LDA predicts that MgCdZn₃Se₅ [R3m, No. 160] has a conduction-band effective mass of 0.09 m0.

r2SCAN+D3(BJ)-ATM gives Cs2LiInCl6 [P-3m1] an εs of 7.

Measurements on unstrained Ag3In (Pm-3m) find a volume of 17.79 Å³/atom (diffraction). r2SCAN gives alpha′-Ag3In [Pm-3m] (+1% uniaxial strain along [111]) (remark: doubtful: the k-mesh, or the interpolation on it, may be too coarse) a volume of 18 Å3/atom.

GW (G0W0 from PBEsol) predicts that Cu3Au-type HfPt₃ ((001) biaxial strain, ε = -2.25%) has a DOS near EF (about ±0.2 eV) of 0.058 states/eV per atom.

PBEsol predicts that InTlS₂ [I4/mcm, No. 140] has a bulk modulus B of 27 GPa.

r2SCAN gives KPbIrH₆ [F4̄3m, No. 216] a computed minimum direct energy gap of 2.476 eV.

HISS predicts that Ga₃AlNAs₃ [Pm, No. 6] has a computed energy band gap of 0.2 eV.

optPBE-vdW gives GaGeP [P3m1] a conduction-band effective mass of 0.05 m0.

HSE06 gives TlAsSe₂ [R3m, No. 160] (fixed TlAsTe₂ cell) a lowest optical-branch frequency at the BZ center (negative for an imaginary mode) of -97.51 cm^-1.

r2SCAN predicts that Co₃Rh [Pm3̄m, No. 221] has a volume of 12 Å3/atom.

r2SCAN gives Ca₃PN₃ [P4/mmm, No. 123] a DOS near EF (about ±0.2 eV) of 0.373 states/eV per atom.

AM05+U gives Sc₂O₂Se [P3̄m1, No. 164] a computed minimum direct energy gap of 2.049 eV.

HSE06 gives Rh₂IrSb [I4/mmm, No. 139] (fixed Rh₂CoSb cell) (remark: doubtful: the k-mesh, or the interpolation on it, may be too coarse; without LO-TO splitting) an ω_max(Γ) of 199 cm^-1.

rVV10 gives InGa₂AlAs₄ [R3m, No. 160] a volume of 26 Å3/atom.

r2SCAN gives Rb₂AcYS₄ [P2/m, No. 10] (fixed Rb₂AcYSe₄ cell) an εs of 17.

SevenNet-l3i5+D3(BJ) (machine-learned potential) gives Ga2SeS [R3m] a volume of 23 Å3/atom.

BLYP gives Co₄HfNbSi₄ [Cmmm, No. 65] a volume of 14 Å3/atom.

PBEsol+DMFT predicts that ZnFeSe₂ [P4̄m2, No. 115] (remark: not the ground state) has a computed energy band gap of 0.0 eV.

HSE06+BSE predicts that zincblende MgTe ((111) biaxial strain, ε = -1%) has an index of refraction at 589 nm (excitons included) of 2.752.

SCAN gives Ba₂PtSi [R3m, No. 160] a DOS near EF (about ±0.2 eV) of 0.751 states/eV per atom and a mean magnitude of the group velocity on the Fermi surface of 2.808 10⁵ m/s.

PBEsol gives NiPt3Al8 [Pm-3m] a volume of 17 Å3/atom.

HISS gives Ga₂NP [R3m, No. 160] ((0001) biaxial strain, ε = -3%) a volume of 15 Å3/atom.

LDA gives Cs₂KAt₃ [P3̄m1, No. 164] (fixed Rb₂KAt₃ cell) a computed minimum direct energy gap of 3.171 eV.

HSE06 predicts that Sn₄SiGe₅ [Cm, No. 8] has a volume of 27 Å3/atom.

r2SCAN gives Rb2MoF4Br2 [I4/mmm] (remark: doubtful: two programs disagree under PBEsol) a highest spin moment of any atom of 1.201 μB.

N12-SX gives Cu3Ti [Fm-3m] a computed energy band gap of 0.0 eV.

GW (G0W0 from r2SCAN) gives AlVO4 [Cmcm] a computed energy band gap of 5.5 eV.

HSE06 gives Y₂B₂O₄SeS [Cm, No. 8] a computed energy band gap of 3.6 eV.

r2SCAN predicts that BiGa2Al3As6 [P3m1] has a volume of 25 Å3/atom.

r2SCAN predicts that Ba₃Zn₂P₄ [C2/m, No. 12] has a unit-cell edge length a of 16.58 Å, a unit cell dimension b of 4.368 Å, a c-axis lattice parameter of 7.042 Å, a D_calc of 4.747 g/cm^3, an average nearest-neighbor distance of 2.675 Å and a β angle of the conventional unit cell of 113.8 degrees.

In experiments on Cu3AsS4 (phase not stated), the shear modulus is 47.5 GPa (298 K, ultrasound) and the Young's modulus is 132 GPa (298 K). PBEsol gives luzonite (Cu₃AsS₄) a DOS near EF (about ±0.2 eV) of 0.182 states/eV per atom, a G_VRH of 33.57 GPa, a modulus of elasticity (Hill average) of 88.96 GPa, a C11 of 113.3 GPa, a C12 of 69.95 GPa and a C13 of 71.33 GPa.

OFR2 predicts that CoNiCd₂ [P4/mmm, No. 123] has a DOS near EF (about ±0.2 eV) of 0.796 states/eV per atom and a mean magnitude of the group velocity on the Fermi surface of 2.545 10⁵ m/s.